K2CuGa3Se6 [C2/c] was studied in RPBE, where its volume equals 28.9 Å³ per atom. Measurements on it find a volume of 26.18 Å³/atom (293 K, diffraction). Within vdW-DF3-opt2, alpha-CsCl [Pm-3m] is found to have a TO phonon wavenumber at the Brillouin zone centre of 104 cm-1. Experiment gives CsCl (Pm-3m) a zone-centre TO phonon of 101 cm⁻¹ (CsCl type). Within revPBE+D3, trigonal CaI2 [P-3m1] is found to have a lattice constant a of 4.417 angstrom and a c of 6.856 angstrom. As measured, it has a = 4.489, c = 6.964 Å (hexagonal). orthorhombic FeLa4Sb2S10 [Pbcm] (using the r²SCAN-relaxed structure) was studied in B3LYP, where its theoretical min. direct gap equals 2.31 eV. siderite (FeCO3) was studied in B3LYP, where its formation energy equals -1.58 eV/atom. In the lab, it shows a formation enthalpy of -740.57 kJ/mol (siderite, 298 K). AlB2-type CrB2 was studied in BLYP, where its bulk elastic modulus equals 226 GPa. In experiments on it, the bulk modulus is 240.2 GPa (single crystal, 300 K, rectangular parallelepiped resonance). wolframite TaInO4 was studied in B3LYP, where its volume equals 12.4 Å³ per atom. Experiment gives it a volume of 11.98 Å³/atom (diffraction). hercynite (Al2FeO4) was studied in r2SCAN meta-GGA, where its bulk elastic modulus equals 210 GPa. In the lab, it shows a bulk modulus of 210.3 GPa (single crystal, MHz ultrasonics). Within LAK, tetragonal CoLaGe3 [I4mm] is found to have a longitudinal velocity of sound of 4.83 km/s, a transverse speed of sound of 2.81 km/s and a Debye temp. of 346 K. rock salt PbSe [Fm-3m] was studied in vdW-DF3-opt2, where its lattice constant a equals 6.152 angstrom. Experimentally, it has a = 6.117 Å (cubic). orthorhombic NiLuSi3 [Cmmm] was studied in PBE0, where its formation energy equals -0.69 eV/atom. Within r2SCANh, tetragonal MoVO5 [P4/n] (geometry from r2SCAN+U with rVV10 dispersion) is found to have a theoretical bandgap of 2.52 eV. In the lab, it shows a band gap of 1.6 eV (photoacoustic spectroscopy). inverse spinel Fe2NiO4 [Imma] was studied in PBE0, where its formation energy equals -1.73 eV/atom. In the lab, Fe2NiO4 (trevorite, Fd-3m) shows a formation enthalpy of -258.1 kcal/mol, or -1.599 eV/atom. Within revTPSS, fluorite CdF2 is found to have a formation energy of -2.14 eV/atom. As measured, it has a formation enthalpy of -164.9 kcal/mol (298 K). Tl3AsS4 [Pnma] was studied in r2SCAN meta-GGA, where its energy required to separate the solid into free neutral atoms equals 2.99 eV/atom. Within r2SCAN0, tetragonal Cu2Sb [P4/nmm] is found to have a volume of 16.2 Å³ per atom. Experimentally, it has a volume of 16.28 Å³/atom (diffraction).